Crystal  Symmetry  Case  Method  Magnetic moment [μB per atom]  experiment
Fe3Sn  No. 194  -  HSEsol  2.13  net moment = 1.7 μB/atom (at 2 K, by SQUID magnetometry, on a single crystal)
MgMnCu4Zn2  No. 123  -3% isotropic strain within the (100) plane  r²SCAN  0.00  -